DFT results

| Crystal | Space group | Case | Method | Remark | Result | expt. |
|---|---|---|---|---|---|---|
| VCs2OF5 | I4mm, No. 107 | - | DFT (r2SCAN) | - | static dielectric constant κ 5.9 | - |
| Bi4AuIn3 | I-42m, No. 121 | on the lattice of In3AuSb4 | PET-OMAD-S (machine-learned potential) | without LO-TO splitting | highest Γ-point phonon frequency 165 cm-1 | - |
| Sn2CdBeAs4 | I-4, No. 82 | - | DFT (LDA) | - | atomic volume 24.0 Å^3/atom | - |
| SnAu4Sb | C2/m, No. 12 | - | PET-OMAD-S (machine-learned potential) | - | wavenumber of the lowest-lying optical phonon at the Brillouin zone centre (negative if imaginary) 27.64 cm-1 | - |
| HgZn4Te5 | R3m | at 2 GPa | DFT (r2SCAN) | - | wavenumber of the lowest-lying optical phonon at the Brillouin zone centre (negative if imaginary) 18.88 cm-1 | - |
| rutile MgF2 | - | started as Pnnm | r2SCAN+D4 | - | ΔE relative to the rutile structure 0.00 meV per atom | - |
| PbLi2S3 | Imm2, No. 44 | on the lattice of Li2SnS3 | hybrid DFT (HSE06) | - | calculated VBM–CBM gap 2.01 eV | - |
| GaAuS2 | R-3m, No. 166 | - | DFT (r2SCAN) | - | volumetric mass density 6.820 g/cc; average nearest-neighbour interatomic distance 2.329 angstrom; cell parameter a 3.603 angstrom; mean bond length between the Ga site and its 6 nearest neighbours 2.449 angstrom | - |
| HgMgSiGeP4 | I-4, No. 82 | - | GLLB-SC | - | directional harmonic mean hole mass ⟨1/m_h*⟩⁻¹ 0.338 m_0 | - |
| Al2GaBAs4 | R3m, No. 160 | - | DFT (PBEsol) | without LO-TO splitting | highest Γ-point phonon frequency 629 cm-1 | - |
| Ta2NbRh9 | P-3m1 | - | r2SCAN+rVV10 | - | formation energy from the elements -0.63 eV/atom | - |
| Sn2KCsO3 | C2, No. 5 | - | hybrid DFT (HSE06) | - | calculated minimum direct band gap 2.162 eV; directional harmonic mean hole mass ⟨1/m_h*⟩⁻¹ 0.342 m_0; G_Hill 13.02 GPa; modulus of elasticity (Hill average) 31.88 GPa; ν_VRH 0.225; longitudinal acoustic velocity (polycrystalline average) 2.870 km/s | - |
| SrLa2S2H4 | I4/mmm | - | DFT (r2SCAN) | - | directional harmonic mean hole mass ⟨1/m_h*⟩⁻¹ 0.507 m_0 | - |
| RbBa2TaO5 | Immm | -1.6% biaxial strain in the (010) plane | r2SCAN+D3(BJ) | - | calculated VBM–CBM gap 3.88 eV | - |
| CdZnMgSSe2 | Cc, No. 9 | - | SOGGA11 | - | formation energy from the elements -0.81 eV/atom | - |
| YZnGa | P63mc | - | MS-B86bl | - | formation energy from the elements -0.65 eV/atom | - |
| LuAt3 | Cmcm, No. 63 | - | rev-vdW-DF2 | - | calculated VBM–CBM gap 1.71 eV | - |
| Zr2Hf4Mg3 | P-1, No. 2 | at 4 GPa | DFT (PBEsol) | - | density of states within about 0.2 eV of the Fermi energy 0.606 states/eV per atom | - |
| AsF4 | P1, No. 1 | at 1.5 GPa | vdW-DF-C09 | - | calculated VBM–CBM gap 4.03 eV | - |
| Al5Ga | P-3m1, No. 164 | - | DFT (LDA) | - | density of states within about 0.2 eV of the Fermi energy 0.383 states/eV per atom | - |
| NaLiCl2 | I-42d, No. 122 | - | HSE06+BSE | - | E_b (lowest direct exciton) 1.280 eV; E_opt (first bright exciton) 5.296 eV; n(589 nm) with excitonic effects 1.629 | - |
| HfMoCN | P31m | - | DFT (LDA) | doubtful: it includes the strain energy of another functional's geometry | formation energy from the elements -0.83 eV/atom | - |
| Sn3Pb3Se2Te4 | C2/m, No. 12 | +1.5% biaxial strain in the (010) plane | DFT (r2SCAN) | - | atomic volume 32.7 Å^3/atom | - |
| Au5ZrSb | P4/mmm, No. 123 | - | hybrid DFT (HSE06) | - | stiffness matrix element C33 148.5 GPa; stiffness matrix element C44 33.71 GPa; ν_VRH 0.407; longitudinal acoustic velocity (polycrystalline average) 3.104 km/s; shear sound speed (polycrystalline) 1.226 km/s; Debye temperature from elastic constants 151.1 K | - |
| AgLi2AsS4 | I-42m, No. 121 | - | r2SCAN+D4 | - | static dielectric constant κ 7.6 | - |
| NiCs2F5 | P4/mmm, No. 123 | - | DFT (PBEsol) | - | calculated VBM–CBM gap 0.83 eV | - |
| Ga3AgBa | I4mm, No. 107 | +1.6% biaxial strain in the (001) plane | OFR2 | doubtful | strain-induced change in total energy 3.673 meV per atom | - |
| Al3Fe2 | P-3m1, No. 164 | - | DFT (r2SCAN) | not the ground state | atomic volume 14.7 Å^3/atom | - |
| Cd6Ni3RhCo2 | Immm, No. 71 | - | DFT (PBEsol) | doubtful: two programs disagree under PBEsol | electron spin polarization in an energy window around E_F -10.65 % | - |
| δ-GaSe | - | -1% uniaxial strain along [1-100] | r2SCAN+D3(BJ) | - | atomic volume 24.4 Å^3/atom | unstrained GaSe (P63mc): volume = 24.41 Å³/atom (diffraction) |
| Zn3Mg2S3Te2 | R3m, No. 160 | +2% uniaxial strain along [1-100] | hybrid DFT (HSE06) | - | cell parameter a 4.181 angstrom; c 49.91 angstrom; volumetric mass density 3.985 g/cc; average nearest-neighbour interatomic distance 2.448 angstrom; d_min(Mg–first shell) 2.470 angstrom; maximum first-shell Mg–neighbour separation r_max 2.495 angstrom | - |
| CuWTi | P4/nmm, No. 129 | +3.6% biaxial strain in the (110) plane, other dimensions held | DFT (r2SCAN) | - | density of states within about 0.2 eV of the Fermi energy 0.526 states/eV per atom; polarization-averaged intraband plasma energy 4.033 eV; direction-averaged ρλ 13.24 10⁻¹⁶ Ω m²; strain-induced change in total energy 47.16 meV per atom; direction-averaged in-plane stress σ_ip (positive for tension) 13.09 GPa | - |